## C49 HfSi2 [Cmcm, no. 63], 4 GPa
vdW-DF3-opt1 results
cell volume per atom: 15.7 Å3/atom
measured: HfSi2 (Cmcm) at ambient pressure: volume 16.23 Å³/atom (diffraction)

## rhombohedral Y3Se2SF3 [R32, no. 155]
PET-MAD-S 1.6+D3(BJ) (machine-learned potential) results
cell volume per atom: 17.6 Å3/atom

## orthorhombic NbWMo4 [Cmmm, no. 65]
HISS results
cell volume per atom: 15.7 Å3/atom

## tetragonal ScGaAl2N4 [P-42m, no. 111]
r²SCAN results
cell volume per atom: 11.6 Å3/atom

## trigonal KCu3S2 [P-3m1, no. 164]
PBEsol results
cell volume per atom: 22.6 Å3/atom
measured: KCu3S2 (C2/m): volume 18.23 Å³/atom (diffraction)

## triclinic BaAl2SiSe6 [P1, no. 1], +1.2% isotropic strain within the (010) plane
PBEsol results
cell volume per atom: 26.2 Å3/atom

## Cu2ZnSnSeS3 [Cm]
HSE06 results
cell volume per atom: 20.9 Å3/atom

## tetragonal La3Ga [I4/mmm, no. 139]
PBEsol results
cell volume per atom: 28.0 Å3/atom